Computed values

With HSE06@PBE, we obtain for a 2D sheet of ordered SnS0.5Se0.5 (Amm2, orthorhombic) (thickness of 2 layers) a computed band gap of 1.22 eV. With r2SCAN meta-GGA, we obtain for W (Im-3m) a lattice constant a of 3.173 Å. As measured, W (Im-3m) has a = 3.16 Å (powder, Debye-Scherrer X-ray diffraction). With PW91, we obtain for As substituting for Te in Cd3ZnTe4 (P-43m) (1 in 16) (remark: doubtful: it includes the strain energy of another functional's geometry) a substitution energy of 1.21 eV. Calculations on a neutral Se vacancy defect (Vac_Se) (site 6 of 7) in ordered GaSe0.875S0.125 (P1, triclinic) (32-atom supercell, referenced to the pure elements) with MS2 (remark: doubtful: it includes the strain energy of another functional's geometry) yield a formation energy of 2.97 eV. Calculations on a Mn substitutional on Ti (Mn_Ti) in TiNbCN (R3m, rhombohedral) (on 1 of 7 sublattice sites) with HSE03 yield a net spin moment of the cell of 4.075 μB and a largest spin moment on one atom of 3.276 μB. With rSCAN, we obtain for a Bi substitutional on Si (Bi_Si) in Mn5Si3-type Y5Si3 (doped with 16.7% bismuth) a density of states within about 0.4 eV of the Fermi level of 0.591 states/eV per atom. With DFT (PBE), we obtain for Si substituting for Sb in a sheet of BiSbTe3 (under +0.8% of biaxial strain in its plane, 14.3% Si) a largest spin moment on one atom of 0.176 μB. With GLLB-SC, we obtain for ordered MoS0.75Te0.5Se0.75 (Pm, monoclinic) a mean electron effective mass of 0.58 m_e. With DFT (PBEsol), we obtain for the ordered FeSe0.5Te0.5 (11-20) surface (P-6m2, hexagonal) (3.9 Å thick film) a density of states within about 0.2 eV of the Fermi level of 1.436 states/eV per atom, a spin polarisation near the Fermi level of -47.58 % and a largest spin moment on one atom of 1.369 μB. Calculations on neutral Se on the Te site (Se_Te) (site 2 of 2) in ordered HfS0.5Se0.5Te (Cm, monoclinic) (36-site supercell) with PBE+D3(BJ) yield a density of states within about 0.4 eV of the Fermi level of 0.176 states/eV per atom. With PBE+D3(BJ), we obtain for a Sb substitutional on S (Sb_S) in CsCNS (Pnma, orthorhombic) (doped with 12.5% antimony) a computed widest gap near the Fermi level of 2.596 eV and a computed gap between filled and empty levels of 0.239 eV. With DFT (PBE), we obtain for the silver aluminate (010) surface (Pna21, orthorhombic) (3.4 Å thick film) (remark: doubtful: it includes the strain energy of another functional's geometry) a surface energy of 1.19 J/m2. With r2SCAN meta-GGA, we obtain for the delafossite LaCuO2 (11-20) surface (R-3m, rhombohedral) (5.7 Å thick film) an ionization energy of 3.34 eV. Calculations on the monoclinic zirconia (010) surface (5.2 Å thick film) with DFT-LDA yield a computed band gap of 2.53 eV. When bulk ZrO2 (P21/c) is measured, the band gap is 5.5 eV. With DFT (PBEsol), we obtain for FeCoNi (Imm2, orthorhombic) a volume of 10.7 Å³/atom. Calculations on Ca2SnPBr3 (P4/mmm, tetragonal) with r2SCAN meta-GGA yield a density of 3.765 g/cm³, a mean distance to the nearest neighbour of 2.939 Å, a lattice constant a of 5.941 Å, a lattice constant c of 5.867 Å and a mean distance from Ca to its 6 nearest neighbours of 2.958 Å. With DFT (PBEsol), we obtain for a neutral Si vacancy defect (Vac_Si) (14-fold site) in ordered Hf0.5Ti0.5Si2 (F222, orthorhombic) (36-atom supercell, referenced to the pure elements) a formation energy of 2.62 eV. With rVV10, we obtain for SnPtSe4 (P2/m) a lattice constant a of 5.568 Å, a lattice constant b of 3.891 Å, a lattice constant c of 6.716 Å, a density of 7.189 g/cm³, a mean distance to the nearest neighbour of 2.614 Å and a β of the conventional cell of 91.16 °. With revPBE+D3(BJ), we obtain for neutral Te on the Li site (Te_Li) in Li3BaGaTe4 (P-43m, cubic) (36-atom supercell, referenced to the pure elements) (remark: doubtful: it includes the strain energy of another functional's geometry) a formation energy of 2.25 eV. Calculations on TiMo3N4 (P63/mmc, hexagonal) with DFT (PBEsol) yield a density of states within about 0.4 eV of the Fermi level of 0.451 states/eV per atom. Calculations on the W3Re (0001) surface (R-3m, rhombohedral) (3.6 Å thick film) with DFT (PBEsol) yield a density of states within about 0.2 eV of the Fermi level of 1.236 states/eV per atom. Calculations on a neutral Li interstitial (Li_i) in ordered Si0.5Ge0.5 (Imm2, orthorhombic) (biaxially strained by +1.2% in the (110) plane, supercell of 32 atoms, silicon-rich) with PET-OMAD-S (machine-learned potential) yield a formation energy of -0.05 eV. With DFT-LDA, we obtain for a neutral Sc vacancy defect (Vac_Sc) in ScAgSn (P31m, trigonal) (27-atom supercell, referenced to the pure elements) (remark: doubtful: it includes the strain energy of another functional's geometry) a formation energy of 2.90 eV. Calculations on a 2D sheet of ordered W0.5Mo0.5Se2 (Pmmn, orthorhombic) (thickness of 4 layers) with GLLB-SC yield a hole mass (harmonic mean over directions) of 0.875 m_e. With DFT (PBEsol), we obtain for the Ni3Al4 (001) surface (C2/m, monoclinic) (13.6 Å thick film) a work function of 4.46 eV. With DFT (PBE), we obtain for CdMnTe2 (P3m1) (remark: not the ground state; doubtful: it includes the strain energy of another functional's geometry) a formation energy of -0.23 eV/atom. Calculations on the LiSbTe2 (11-20) surface (P-3m1, trigonal) (6.4 Å thick film) with DFT (PBEsol) yield a surface energy of 0.53 J/m2. Calculations on a sheet of BiSbSe2Te (R3m) (2 layers) with PBEsol+D3(BJ) yield an electron affinity of 4.67 eV. With PET-MAD-S 1.6 (machine-learned potential), we obtain for Mg6Zn5In (Imm2, orthorhombic) (remark: doubtful: the cell and its end members may not have kept one structure) an energy of mixing from MgIn and MgZn in the P-6m2 structure of -15.28 meV/atom. With vdW-DF-cx, we obtain for a 2D sheet of 2H-tungsten ditelluride (thickness of 2 layers) a computed smallest direct gap of 1.040 eV. With SCAN, we obtain for zinc blende cadmium telluride (F-43m, cubic) a computed smallest direct gap of 0.885 eV. Experiment gives it a band gap of 1.47 eV (direct). Calculations on ordered WSe0.5Te1.5 (Pm, monoclinic) with PBE+D3(BJ) yield a lattice constant a of 6.249 Å, a lattice constant b of 3.407 Å and a lattice constant c of 13.46 Å.